Calculated properties

LDA gives ZnSiO3 (C2/m) an atomic volume of 9.2 Å3/atom. Experimentally, ZnSiO3 (C2/c) has a volume of 11.05 Å³/atom (diffraction).